Computed values

formula, space group, case, functional, remark, calculated bandgap [eV], experiment
Pb₄C₃Ge, Amm2, under uniaxial strain of -1% in the [001] direction, DFT (PBEsol), -, 0.0, -
In₂PAs, F-43m, -, DFT (PBEsol), doubtful: the gap is so narrow that the bands may be crossed or inverted, 0.1, -
W2MoS3Se3, -, sheet, GFN1-xTB (tight binding), -, 1.9, -
Cr₂SbTe, P-6m2, ε_biax = +1.2% in the (0001) plane, r2SCAN+rVV10, -, 0.0, -
AlGa₅P₆, Cm, ε_biax = +2% in the (100) plane, DFT (PBE), -, 1.3, -
zinc-blende InSb, F-43m, -, r2SCAN meta-GGA, doubtful: so small a gap may close between the k-points, 0.0, "band gap = 0.18 eV (sphalerite, at Γ)"
ReSO₆, I4/mmm, external pressure of 7.5 GPa, PW91, -, 0.0, -
tetragonal La₂CoO₄, I4/mmm, ε_biax = +1% in the (110) plane, DFT (PBE), -, 0.0, -
15R-zinc sulphide, -, -, B3LYP, -, 3.8, "ZnS (zincblende, F-43m): band gap = 3.8 eV (direct)"
SrAl2ZrO6, I-42m, at 10 GPa, GW (G0W0@PBE), -, 4.5, -
AlGa3O6, R3, +1.5% biaxial strain in the (0001) plane, r2SCAN+D3(BJ), -, 3.4, "Al0.5Ga1.5O3 (alloy, monoclinic beta, C2/m): band gap = 5.15 eV (film, XPS energy loss onset)"
rock-salt PbTe, Fm-3m, -1.5% biaxial strain in the (110) plane, GW (G0W0@PBE), -, 1.0, "unstrained PbTe (rock salt, Fm-3m): band gap = 0.31 eV (300 K)"
4H-Ge, P63/mmc, +2% biaxial strain in the (0001) plane, DFT (PBE), -, 0.0, -
calcium fluoride (CaF₂), Fm-3m, -, HSE06@PBE, -, 9.5, band gap = 11.8 eV (indirect)
SrPbZr₂O₆, Pmm2, "(010) biaxial strain, ε∥ = +1.6%, ε⊥ = 0", HSE06 hybrid DFT, -, 4.7, -
MgO, Fm-3m, "+4.5% biaxial strain in the (111) plane, other dimensions held", GW (G0W0@PBE), -, 5.9, unstrained MgO (Fm-3m): band gap = 7.8 eV (direct)